DFT results

We ran r²SCAN on W8Al3C in P422, #89 and found that its D(E) averaged from about 0.4 eV below to about 0.4 eV above E_F is 0.567 states/eV per atom. When CaPt3Al2 in P6/mmm, #191 is calculated with MS-PBEl (remark: doubtful), the D(E) averaged from about 0.4 eV below to about 0.4 eV above E_F is 0.258 states/eV per atom. When Nb3Mo in P4/mmm, #123 is calculated with PBEsol, the D(E) averaged from about 0.4 eV below to about 0.4 eV above E_F is 1.096 states/eV per atom. We ran r2SCAN+D4 on Cd2C in Fm-3m, #225 and found that its D(E) averaged from about 0.4 eV below to about 0.4 eV above E_F is 0.109 states/eV per atom. When Ca2Pt5AuAl4 in Cmmm, #65 is calculated with HSE06 (remark: doubtful), the D(E) averaged from about 0.4 eV below to about 0.4 eV above E_F is 0.243 states/eV per atom. We ran HSE06 on SnPb3Ge8 in Cm, #8 and found that its D(E) averaged from about 0.4 eV below to about 0.4 eV above E_F is 0.141 states/eV per atom. We ran HSE06 on Zr6AgIn in Pm-3, #200 and found that its D(E) averaged from about 0.4 eV below to about 0.4 eV above E_F is 0.741 states/eV per atom, its Hill-averaged shear modulus G_H is 57.21 GPa, its Young's modulus (Voigt–Reuss–Hill average) is 144.1 GPa, its C11 is 201.4 GPa, its C12 is 49.31 GPa and its C44 is 47.22 GPa. We ran r2SCAN+SOC on ZrTa2Rh9 in P-3m1, #164 (-1% uniaxial strain along [11-20]) and found that its D(E) averaged from about 0.4 eV below to about 0.4 eV above E_F is 0.630 states/eV per atom. When TaVIr6Al4 in I4/mmm, #139 is calculated with AM05, the D(E) averaged from about 0.4 eV below to about 0.4 eV above E_F is 0.374 states/eV per atom and the mixing energy relative to TaIr3Al2 and VIr3Al2 in the P4/mmm structure is -2.548 meV per atom. We ran AM05+SOC on Cu2AlGa3O8 in R-3m and found that its D(E) averaged from about 0.4 eV below to about 0.4 eV above E_F is 0.499 states/eV per atom, its largest on-site spin moment is 0.612 μB and its magnitude of the largest atomic orbital magnetic moment is 0.149 μB. We ran HISS+SOC on Ti2WMoS2Se6 in Pmm2, #25 (-1% biaxial strain in the (010) plane) and found that its D(E) averaged from about 0.4 eV below to about 0.4 eV above E_F is 0.230 states/eV per atom. We ran r2SCAN+rVV10 on Ge4Sn in C2/m, #12 and found that its D(E) averaged from about 0.4 eV below to about 0.4 eV above E_F is 0.036 states/eV per atom. We ran HISS on Co4NiPtGa6 in I4/mmm, #139 and found that its D(E) averaged from about 0.4 eV below to about 0.4 eV above E_F is 0.179 states/eV per atom. We ran r2SCAN+rVV10+SOC on TaGa in P2_1/m, #11 and found that its D(E) averaged from about 0.4 eV below to about 0.4 eV above E_F is 0.221 states/eV per atom. When Na2AgPoF in P4/mmm, #123 is calculated with PBEsol+SOC, the D(E) averaged from about 0.4 eV below to about 0.4 eV above E_F is 0.107 states/eV per atom. We ran vdW-DF2 on MoVN2 in P-6, #174 and found that its D(E) averaged from about 0.4 eV below to about 0.4 eV above E_F is 0.555 states/eV per atom. When AlIn2As3 in P6_322, #182 is calculated with MS1, the D(E) averaged from about 0.4 eV below to about 0.4 eV above E_F is 0.381 states/eV per atom and the mixing energy relative to AlAs and InAs in the P63/mmc structure is 57.95 meV per atom. We ran r2SCAN-L on CaPb3 in Pm-3m, #221 and found that its D(E) averaged from about 0.4 eV below to about 0.4 eV above E_F is 0.453 states/eV per atom. When La3Y3InGa2Ge3 in C2, #5 (+3% biaxial strain in the (001) plane) is calculated with HISS, the D(E) averaged from about 0.4 eV below to about 0.4 eV above E_F is 0.561 states/eV per atom, the total energy per atom referenced to zero strain is 20.93 meV per atom and the mean biaxial stress (tension positive) is 4.002 GPa. When Cd3HgSe4 in Pm-3m is calculated with vdW-DF-cx, the D(E) averaged from about 0.4 eV below to about 0.4 eV above E_F is 0.254 states/eV per atom and the maximum phonon frequency at Γ (simulation cell) is 166.1 cm-1. We ran HSE06 on BaCa2FeO5 in Immm, #71 and found that its D(E) averaged from about 0.4 eV below to about 0.4 eV above E_F is 0.146 states/eV per atom, its spin polarization near the Fermi level is 100 % and its largest on-site spin moment is 3.592 μB. When Gd3Pd2Rh4In3 in Imm2 is calculated with HSE06, the D(E) averaged from about 0.4 eV below to about 0.4 eV above E_F is 0.446 states/eV per atom, the spin polarization near the Fermi level is 3.90 % and the largest on-site spin moment is 7.109 μB. When MgInGa4S8 in F-43m, #216 (-3% uniaxial strain along [111]) is calculated with LAK, the D(E) averaged from about 0.4 eV below to about 0.4 eV above E_F is 0.177 states/eV per atom. We ran LDA on Nb4Au3 in P6/mmm and found that its D(E) averaged from about 0.4 eV below to about 0.4 eV above E_F is 0.949 states/eV per atom. We ran SG4 on Sc6HfZrCu4 in I4/mmm, #139 and found that its D(E) averaged from about 0.4 eV below to about 0.4 eV above E_F is 1.002 states/eV per atom and its mixing energy relative to Sc3HfCu2 and Sc3ZrCu2 in the P4/mmm structure is -0.028 meV per atom. When dicobalt boride (Co2B) in I4/mcm, #140 is calculated with TM, the D(E) averaged from about 0.4 eV below to about 0.4 eV above E_F is 0.867 states/eV per atom, the spin polarization near the Fermi level is -51.32 % and the largest on-site spin moment is 1.199 μB. Measurements on Co2B (I4/mcm) find an ordered moment of 0.76 μB (tetragonal I4/mcm, for Co, magnetization). We ran r²SCAN on Co3NiMn4 in Im-3m, #229 and found that its D(E) averaged from about 0.4 eV below to about 0.4 eV above E_F is 0.656 states/eV per atom, its spin polarization near the Fermi level is 66.88 %, its maximum phonon frequency at Γ (simulation cell) is 314.9 cm-1, its largest on-site spin moment is 3.289 μB and its mixing energy relative to NiMn and CoMn in the Pm-3m structure is -18.90 meV per atom. When NbNiRhAl3 in I4/mmm, #139 is calculated with LDA, the D(E) averaged from about 0.4 eV below to about 0.4 eV above E_F is 0.509 states/eV per atom and the mixing energy relative to NbNi2Al3 and NbRh2Al3 in the P4/mmm structure is 35.19 meV per atom. When NiPt4 in C2/m, #12 is calculated with r²SCAN, the D(E) averaged from about 0.4 eV below to about 0.4 eV above E_F is 0.984 states/eV per atom, the spin polarization near the Fermi level is -5.37 %, the maximum phonon frequency at Γ (simulation cell) is 257.8 cm-1 and the largest on-site spin moment is 1.110 μB. When VZn3 in Fmmm, #69 is calculated with BLYP, the D(E) averaged from about 0.4 eV below to about 0.4 eV above E_F is 0.675 states/eV per atom, the spin polarization near the Fermi level is 55.99 % and the largest on-site spin moment is 2.184 μB. When 1T-niobium disulphide is calculated with r2SCAN+D3(BJ), the D(E) averaged from about 0.4 eV below to about 0.4 eV above E_F is 0.515 states/eV per atom and the maximum phonon frequency at Γ (simulation cell) is 402.3 cm-1. When Ir3Ru in Imm2, #44 is calculated with vdW-DF-C09, the D(E) averaged from about 0.4 eV below to about 0.4 eV above E_F is 1.091 states/eV per atom and the ΔE_mix vs. P63/mmc Ru and P63/mmc Ir is -48.25 meV per atom.